DFT results

formula, space group, functional, volume per atom [A^3/atom], experiment
ThPtP, #187, DFT-r2SCAN, 20.4, -
CsPd3HgS2, #166, DFT-r2SCAN, 27.2, -
BaHg2O2, Cmcm, r²SCAN+rVV10, 21.4, -
In3SbTe3, #160, r²SCAN+rVV10, 35.3, -
Th2Zn, #140, DFT (LDA), 25.0, volume = 27.15 Å³/atom (diffraction)
Zr4NiSi, #124, DFT-r2SCAN, 19.0, -
Mg2Ni3Sn2, #160, DFT-r2SCAN, 16.0, -
KI5O13, #5, DFT-PBEsol, 16.5, -
LiYPd2As2, #194, DFT-r2SCAN, 17.3, -
NaSbSe2, #166, r²SCAN+rVV10, 25.4, -
NeRh4P12, #204, DFT-r2SCAN, 15.3, -
Na2MgF4, #65, DFT-r2SCAN, 13.4, -